Simulation summary

compound, space group, case, lab value, functional, result
BiSbSeTe2, #160, "isolated sheet, thickness of 2 layers", -, LDA, theoretical smallest direct gap 0.518 eV
TiCoBi, #216, "(110) facet, t_film = 10.5 Å", -, GGA-PBEsol, theoretical smallest direct gap 0.210 eV
MgGeO3, #12, "neutral missing O atom (next to 1 Ge and 2 Mg), 30 atoms per supercell", "undoped MgGeO3 (Pbca): optical gap = 5.68 eV (polycrystal, 295 K, diffuse reflectance)", PBE+D3(BJ), theoretical maximum bandgap in the neighbourhood of the Fermi energy 2.867 eV; theoretical HOMO-LUMO gap 2.867 eV
AuIn2, -, "(111) film, about 11 Å thick, with Si for the outermost In", -, r²SCAN, workfunction 4.9 eV